Calculated properties

Within MACE-MPA-0 (machine-learned potential), MnCoNi6 (No. 123) is found to have a softest optical mode frequency at q = 0 (negative if unstable) of 143.3 cm⁻¹.
Within DFT-PBEsol, Sr2ZnH6 (No. 139) is found to have a softest optical mode frequency at q = 0 (negative if unstable) of -149.3 cm⁻¹.
Within rev-vdW-DF2, MoSeTe (No. 164) (+0.5% biaxial strain in the (0001) plane) is found to have a strain energy per atom of 0.488 meV atom⁻¹ and an average in-plane normal stress (+ tensile, − compressive) of 0.858 GPa.
Within DFT-PBE, β-NaFeO2-type zinc germanium dinitride (-1.2% biaxial strain in the (010) plane) is found to have a V/N of 12 Å³/atom. As measured, unstrained ZnGeN2 (Pna21) has a volume of 11.40 Å³/atom (diffraction).
Within PBE+U, Co2OF2 (No. 139) is found to have a V/N of 19 Å³/atom.
Hf2Nb3C2N3 (No. 160) (at 6 GPa) was studied in DFT (r2SCAN), where its lattice parameter a equals 3.165 angstrom, its density equals 10.46 g cm⁻³, its average nearest-neighbor distance equals 2.199 angstrom and its average nearest-neighbor distance at the 6-coordinate Hf site equals 2.218 angstrom.
WTiC (R3m) was studied in PET-MAD-S 1.6 (machine-learned potential) (remark: without LO-TO splitting), where its top zone-centre optical mode equals 674 cm⁻¹.
Within DFT-PBE, MoRuSe2Te2 (No. 10) (at 4 GPa) is found to have a V/N of 21 Å³/atom.
ordered Sn0.5Ge0.5Se (No. 6) was studied in DFT-PBEsol (remark: doubtful), where its arithmetic mean of the Voigt and Reuss shear moduli equals 23.06 GPa, its E_Hill equals 59.32 GPa, its isotropic Poisson ratio (VRH) equals 0.286, its speed of sound (longitudinal, polycrystalline) equals 3.614 km s⁻¹, its aggregate shear-wave velocity V_S equals 1.978 km s⁻¹ and its Θ_D (elastic) equals 225.8 K.
CdHg2ZnTe4 (Pmm2) (+1.2% uniaxial strain along [001]) was studied in rev-vdW-DF2, where its strain energy per atom equals 0.264 meV atom⁻¹ and its uniaxial stress (tension positive) equals 0.273 GPa.
titanium monosulphide (No. 129) was studied in DFT (r2SCAN), where its V/N equals 16 Å³/atom. In experiments on TiS (R-3m), the volume is 14.86 Å³/atom (diffraction).
Within HSE06@PBE, a sheet of PbBi2Se4 (+3% uniaxial strain in its plane, at right angles to a shortest lattice vector) is found to have an ionization energy of 6.3 eV.
Within PBE+D3(BJ), WTi2ReS8 (No. 156) is found to have a V/N of 18 Å³/atom.
CrCoNi2B4 (Pm) (+1.5% biaxial strain in the (001) plane) was studied in DFT-PBE, where its lattice parameter a equals 4.091 angstrom, its b lattice parameter equals 3.039 angstrom, its cell length c equals 5.277 angstrom, its density equals 6.875 g cm⁻³, its average nearest-neighbor distance equals 1.971 angstrom and its distance from chromium to the closest atom in its first coordination shell equals 2.138 angstrom.
Within rigid-ion Morse (force field), cuprite (dicopper oxide) (+0.8% biaxial strain in the (110) plane) (remark: without LO-TO splitting) is found to have a top zone-centre optical mode of 702 cm⁻¹. As measured, unstrained Cu2O (Pn-3m) has a highest zone-centre phonon of 79 meV (Γ4- (Γ15-) mode).
Within PBEsol+D3(BJ), GeSi2O6 (No. 21) (-0.8% biaxial strain in the (010) plane) (remark: doubtful) is found to have a directionally averaged hole effective mass (harmonic mean) of 3.140 m_0.
Within PW91, TiAl3-type TaPd3 is found to have a N(E) within ~0.2 eV of E_F of 0.365 states/eV per atom and an avg. Fermi velocity v_F of 5.348 10⁵ m/s.
Li2AgGe (No. 225) was studied in DFT (LDA), where its V/N equals 14 Å³/atom. As measured, Li2AgGe (R-3m) has a volume of 15.20 Å³/atom (150 K, diffraction).
Zn3SSe2 (No. 156) was studied in HSE06@PBE, where its calculated minimum direct band gap equals 2.487 eV.
Nb2MoN3 (P-6m2) (+3% uniaxial strain along [1-100]) was studied in DFT-PBEsol, where its N(E) within ~0.4 eV of E_F equals 0.375 states/eV per atom, its strain energy per atom equals 13.36 meV atom⁻¹ and its uniaxial stress (tension positive) equals 13.82 GPa.
Within DFT (LDA), cubic Ca3AsI3 (No. 221) (remark: doubtful: it includes the strain energy of another functional's geometry) is found to have a formation energy per atom of -1.7 eV/atom.
ZrO2 (P42/nmc) was studied in DFT (r2SCAN) (remark: doubtful), where its directionally averaged hole effective mass (harmonic mean) equals 1.583 m_0.
Within MS2, Y2AlBN4 (No. 6) is found to have a directionally averaged hole effective mass (harmonic mean) of 1.507 m_0.
Within PET-MAD-S 1.6 (machine-learned potential), Na6SnWO8 (No. 3) (+1.2% biaxial strain in the (001) plane) is found to have a strain energy per atom of 2.004 meV atom⁻¹ and an average in-plane normal stress (+ tensile, − compressive) of 2.153 GPa.